Simulation summary

Compound	Space group	Case	Functional	Remark	Result	measured
B2 lead(II) selenide	-	-	LDA	-	avg. Fermi velocity vF 5.282 10⁵ m/s	-
rhombohedral Ni₂PdIn₄ intermetallic	R-3m, rhombohedral	-	HSE06	-	ΔHf -0.22 eV/atom	-
tetragonal vanadium tantalum silicide (VTaSi)	I4/mmm, tetragonal	-	r2SCAN	-	atomic volume 15.6 Å^3/atom	-
tetragonal Au₅Al intermetallic	P4/mmm, tetragonal	under biaxial strain of +1.6% in the (001) plane	HSE06	doubtful: it relaxed to a cell whose proportions differ from the given one's by over 8%	atomic volume 17.2 Å^3/atom	-
orthorhombic W₅Co intermetallic	Cmmm, orthorhombic	-1.5% strain applied along the [100] axis	PBEsol	-	net spin moment 0.25 μB/atom	-
tetragonal tantalum iron phosphide (Ta₄FeP)	P4/mcc, tetragonal	under biaxial strain of +2.4% in the (001) plane	r2SCAN	doubtful: two programs disagree under PBEsol	589 nm refractive index 4.531; Im(ñ) at 589 nm 3.144; Im(ñ) at 193 nm 2.633	-
Na5PO4Te	P4/nmm	-	r2SCAN	-	atomic volume 18.9 Å^3/atom	-
orthorhombic LaNi intermetallic	Cmcm, orthorhombic	-	r2SCAN	-	crystal density 7.217 g/cm³; mean nearest-neighbour distance 2.827 Å; unit-cell parameter a 3.818 Å; unit-cell edge length b 11.02 Å; c 4.322 Å; ⟨dNN⟩ (Ni site, 9-fold coordination) 2.933 Å	a = 3.907, b = 10.81, c = 4.396 Å (on the paper's own axes)
orthorhombic Zn₂SSe	Cmc2₁, orthorhombic	-	PBEsol+D3(BJ)	doubtful: it includes the strain energy of another functional's geometry	energy relative to the Pm ordering 2.101 meV per atom	-
rhombohedral CdMn₃Se₂Te₂	R3m, rhombohedral	at 2 gigapascals	LDA	not the ground state	net spin moment 1.83 μB/atom	-
HfCu4Zn	F-43m	-	PBEsol	-	near-Fermi-level density of states (DOS, window half-width ≈ 0.2 eV) 0.195 states/eV per atom	-
trigonal RuNi₂Al₃ intermetallic	P-3m1, trigonal	-	r2SCAN	-	unit-cell parameter a 4.106 Å; c 5.052 Å; crystal density 6.740 g/cm³; mean nearest-neighbour distance 2.504 Å; shortest Ni–neighbor distance in the first coordination shell 2.494 Å; distance from nickel to the furthest atom in its first coordination sphere 2.537 Å	-